AM05 gives a neutral Sn vacancy in LiLaSnP2 in Pmmm (30-atom cell) a D(E) averaged from about 0.4 eV below to about 0.4 eV above E_F of 0.316 states/eV per atom. PET-OMat-S (machine-learned potential) predicts that the (100) surface plane of ordered Sc0.4In0.4Al0.2N in C2/m, no. 12 (thickness t = 13.7 Å) has a surface energy γ of 2.20 J m-2. WC gives Nb substituting for Ti in a sheet of ZrTiSe4 (25% Nb) (remark: doubtful: the average over energy may be far from the value at the Fermi level itself, and can even change the other way) a D(E) averaged from about 0.4 eV below to about 0.4 eV above E_F of 0.289 states/eV per atom. CHGNet 0.3.0 (machine-learned potential) gives a nanosheet of ordered TiSTe0.25Se0.75 (remark: doubtful: the cell and its end members may not have kept one structure) a mixing energy relative to isostructural TiSSe and TiSTe sheets of -2.715 meV per atom. PBE+D3(BJ) predicts that Mo2 Nb1 S8 W1 in P-6m2, no. 187 has a D(E) averaged from about 0.4 eV below to about 0.4 eV above E_F of 0.194 states/eV per atom. PBE gives the (110) surface plane of chalcopyrite-type ZnSiP2 (thickness t = 17.2 Å) an electron affinity χ of 4.60 eV. HSE06 predicts that Zn3CdTe4 in P-43m has a theoretical E_gap of 2.09 eV. PET-MAD-S 1.6 (machine-learned potential) predicts that ordered Zr0.5Ti0.5Si in Pmn21, no. 31 has a lowest optical-branch frequency at the BZ center (negative for an imaginary mode) of 153.5 cm^-1. HSE06@PBE predicts that a sheet of PbCdBr4 in P2/m (2 layers) has an ionisation energy of 7.32 eV. PET-OMat-S (machine-learned potential) predicts that the (11-20) surface of NiFe in R-3m (7.6 Å film) has a surface energy γ of 2.34 J m-2. HSEsol predicts that a (001)-oriented film of O2 Si1 (~9 Å thick, outermost O replaced by S) has a theoretical E_gap of 4.07 eV. optB86b-vdW predicts that substitutional phosphorus on the antimony site in ordered AlSb0.25As0.75 in P-43m, no. 215 (1 out of 4) (remark: doubtful: it includes the strain energy of another functional's geometry) has a substitutional energy of -1.21 eV. PBEsol predicts that the (110) surface of zinc-blende GaP in F-43m (9.6 Å film) has an ionisation energy of 5.32 eV. As measured, it has an ionisation energy of 6.01 eV ((110) face). PBEsol predicts that the (001) surface plane of Al3 Ni2 Rh1 in C2/m, no. 12 (thickness t = 18.7 Å) has a D(E) averaged from about 0.2 eV below to about 0.2 eV above E_F of 0.477 states/eV per atom. PBEsol+U gives N substituting for O in ilmenite CdTiO3 in R-3 (8.33% N) a total spin magnetic moment of the cell of 1 Bohr magnetons and a maximum spin magnetic moment on a single atom of 0.632 Bohr magnetons. PBEsol predicts that the (11-20) surface plane of C1 Ge1 in R-3m, no. 166 (thickness t = 9.8 Å) (remark: doubtful: it includes the strain energy of another functional's geometry) has a surface energy γ of 1.52 J m-2.